| Compound | Symmetry | System | experimental value | Functional | Remark | Result |
|---|---|---|---|---|---|---|
| hexagonal GdH3 | P-3c1, trigonal | - | - | DFT-r2SCAN | - | density of states within about 0.4 eV of the Fermi level 0.011 states/eV per atom; largest spin moment on one atom 6.772 μB |
| SrSn2As2 | R-3m | - | volume = 27.27 Å³/atom (diffraction) | PET-MAD-S 1.6 (machine-learned potential) | - | volume 28 Å³ per atom |
| ZrTi2N3 | C2/m, monoclinic | - | - | MS2 | - | calculated band gap 0.0 eV |
| Cd3SnSe4 | I-42m, tetragonal | tin-site lead (Pb_Sn), substitution level 1/4 | - | PET-OMat-S (machine-learned potential) | - | substitution energy -0.4 eV |
| Li3AgCu2P2S8 | C2, monoclinic | - | - | SCAN+rVV10 | - | calculated band gap 2.1 eV |
| Zr3VIn2C2 (11-20) surface | P3m1, trigonal | 4.9 Å thick | - | MACE-MPA-0 (machine-learned potential) | - | surface energy 1.8 J/m² |
| Zr2TiN | Immm | - | - | TASK | - | density of states within about 0.4 eV of the Fermi level 0.587 states/eV per atom |
| wurtz-stannite Cu2HgSiS4 | - | mercury-site gold (Au_Hg), substitution level 1/4 | - | MS0 | - | calculated widest gap near the Fermi level 0.832 eV; calculated gap between filled and empty levels 0.000 eV |
| Au3InAl (010) surface | P2_1/m, monoclinic | 8.5 Å thick | - | DFT-PBEsol | - | calculated band gap 0.0 eV |
| YRhAu2 | P4/mmm | neutral Y vacancy, 32-atom cell, from the pure elements | - | DFT-r2SCAN | - | formation energy 4.0 eV |
| ordered In0.5Al0.5Sb | P-4m2, tetragonal | neutral indium vacancy defect (Vac_In), 32 atoms per supercell, pure elements as reference | - | PET-OMat-S (machine-learned potential) | - | formation energy 2.1 eV |
| Hf4ZrC2N3 (100) surface | C2/m, monoclinic | 9.3 Å thick | - | TM | - | density of states within about 0.2 eV of the Fermi level 0.335 states/eV per atom |
| Zr3IrN | Cmcm, orthorhombic | neutral nitrogen vacancy defect (Vac_N), 30-atom supercell | - | DFT-PBEsol | - | density of states within about 0.4 eV of the Fermi level 0.684 states/eV per atom |
| CoPtNi5 | R3m | (11-20) surface, 5.1 Å film | - | DFT-PBEsol | - | mean distance to the nearest neighbour 2.370 Å; distance between the film's outermost nuclei 4.148 Å; shortest distance between two atoms 2.308 Å |
| BaAuGa2 | Cmcm | (001) surface, 14.4 Å film | - | DFT-HSE06 | - | calculated band gap 0.0 eV |
| VWFe2 | - | (110) film, ≈8 Å thick, Fe → Ni substitution at the outermost Fe sites | - | DFT-r2SCAN | - | work function 4.4 eV |
| Nb4VC5 (110) surface | C2/m, monoclinic | 5.9 Å thick | - | DFT-r2SCAN | - | surface energy 3.2 J/m² |
| MgCd2S3 (100) surface | Cmc2_1, orthorhombic | 12.2 Å thick | - | r2SCAN+D3(BJ) | - | calculated band gap 2.7 eV |
| HfZr3CN3 (110) surface | P4mm, tetragonal | 11.4 Å thick | - | BEEF-vdW | - | work function 2.8 eV |
| TiNbC | R3m, rhombohedral | neutral titanium interstitial (Ti_i), 24 atoms per supercell, pure elements as reference | - | DFT-r2SCAN | - | formation energy 4.7 eV |
| ordered Fe2Ga0.5Al2.5 (110) surface | P4/mmm, tetragonal | 8.2 Å thick | - | DFT-HSE06 | - | calculated band gap 0.0 eV |
| La4NiPdN4 | Cmmm | - | - | PET-OMat-S (machine-learned potential) | - | volume 18 Å³ per atom |
| Ag2In2Sn (100) surface | P4/mbm, tetragonal | 8.2 Å thick | - | DFT-r2SCAN | doubtful: it includes the strain energy of another functional's geometry | surface energy 0.5 J/m² |
| Ba5Bi3 | P6_3/mcm, hexagonal | barium-site potassium (K_Ba) (14-fold site), substitution level 1/20 | - | r2SCAN+D3(BJ)-ATM | - | substitution energy 0.5 eV |
| AgCu2Al4 | Fmm2, orthorhombic | - | - | DFT (LDA) | - | density of states within about 0.4 eV of the Fermi level 0.354 states/eV per atom |
| HfIr2Zn (110) surface | Fm-3m, cubic | 6.6 Å thick | - | optB86b-vdW | doubtful: it includes the strain energy of another functional's geometry | surface energy 2.3 J/m² |
| ZnGa4As4S (11-20) surface | R3m, rhombohedral | 6.0 Å thick | - | r2SCAN+D3(BJ)-ATM | - | surface energy 0.8 J/m² |
| rhombohedral Cs4PbBr6 | - | lead-site gold (Au_Pb), substitution level 1/4 | - | DFT-HSE06 | - | substitution energy 2.9 eV |
| Mg2CuTeO6 | P1, triclinic | - | - | DFT-PBEsol | - | largest spin moment on one atom 0.609 μB |
| MnCo2CuN | P2/m, monoclinic | - | - | DFT-HSE06 | - | density of states within about 0.4 eV of the Fermi level 0.180 states/eV per atom; spin polarisation near the Fermi level -53.21 %; largest spin moment on one atom 3.591 μB |
| Ba3Fe2O5Te | P4/mmm, tetragonal | neutral barium interstitial (Ba_i), 33 atoms per supercell, pure elements as reference | - | r2SCAN+rVV10 | not the ground state; doubtful: it includes the strain energy of another functional's geometry | formation energy 2.6 eV |
| Ti12Sn3Pb | Imm2, orthorhombic | - | - | DFT-r2SCAN | - | density of states within about 0.4 eV of the Fermi level 1.053 states/eV per atom; energy of mixing from Ti3Sn and Ti3Pb in the Cmcm structure 0.404 meV/atom |